Fe3O4 [C2/m], element: Fe by PBEsol+U+V (U and V by linear response) -> Eg (PBEsol+U+V) 1.68 eV
VTiCsF6 [Imma], element: V by PBEsol+U+V (U and V by linear response) -> Eg (PBEsol+U+V) 3.32 eV
VLuO3 perovskite, element: V by PBEsol+U+V (U and V by linear response) -> Eg (PBEsol+U+V) 3.26 eV
LiVO2 [P63mc], element: V by PBEsol+U+V (U and V by linear response) -> Eg (PBEsol+U+V) 2.96 eV
alpha-Sr2CrO4 [I4/mmm], element: Cr by PBEsol+U+V (U and V by linear response) -> Eg (PBEsol+U+V) 2.08 eV; vs lab value: Sr2CrO4 (I4/mmm): band gap = 0.3 eV (film, in-plane optical conductivity)
Rb3Mn2Pd2F12 [Cm], element: Pd by PBEsol+U+V (U and V by linear response) -> Eg (PBEsol+U+V) 1.60 eV
MnH2P2O5 [C2] by PBEsol+U+V (U and V by linear response) -> Eg (PBEsol+U+V) 5.95 eV
FeSbO4 [I41md], element: Fe by PBEsol+U+V (U and V by linear response) -> Eg (PBEsol+U+V) 1.47 eV
WCr2AlO8 [Imm2], element: Cr by PBEsol+U+V (U and V by linear response) -> Eg (PBEsol+U+V) 0.53 eV
CoCsO2 [I-42d], element: Co by PBEsol+U+V (U and V by linear response) -> Eg (PBEsol+U+V) 3.15 eV
RuCrCl6 [R3], element: Ru by PBEsol+U+V (U and V by linear response) -> Eg (PBEsol+U+V) 2.43 eV
CoSO4 [Cmcm] by PBEsol+U+V (U and V by linear response) -> Eg (PBEsol+U+V) 4.94 eV
rutile MnF2, element: Mn by PBEsol+U+V (U and V by linear response) -> Eg (PBEsol+U+V) 3.90 eV; vs lab value: band gap = 9.0 eV (rutile)
Mn2CoF6 [P-31m], element: Mn by PBEsol+U+V (U and V by linear response) -> Eg (PBEsol+U+V) 3.51 eV
IrBrF5 [P-1], element: Ir by PBEsol+U+V (U and V by linear response) -> Eg (PBEsol+U+V) 0.79 eV
NiCsO2 [I-42d], element: Ni by PBEsol+U+V (U and V by linear response) -> Eg (PBEsol+U+V) 2.71 eV
Mo3VO6 [R3], element: Mo by PBEsol+U+V (U and V by linear response) -> Eg (PBEsol+U+V) 2.71 eV
LiCuFeF6 [P2], element: Cu by PBEsol+U+V (U and V by linear response) -> Eg (PBEsol+U+V) 3.73 eV
MnSr2TlO5 [Ima2], element: Mn by PBEsol+U+V (U and V by linear response) -> Eg (PBEsol+U+V) 1.26 eV
FeCa2F6 [P-3m1] by PBEsol+U+V (U and V by linear response) -> Eg (PBEsol+U+V) 4.98 eV
FeMnF6 [C2/c], element: Mn by PBEsol+U+V (U and V by linear response) -> Eg (PBEsol+U+V) 2.99 eV
CuCsF3 [C2/c], element: Cu by PBEsol+U+V (U and V by linear response) -> Eg (PBEsol+U+V) 4.37 eV
FeB2O4 [P-1], element: Fe by PBEsol+U+V (U and V by linear response) -> Eg (PBEsol+U+V) 5.28 eV
CoFeO5P [C2/c], element: Co by PBEsol+U+V (U and V by linear response) -> Eg (PBEsol+U+V) 2.84 eV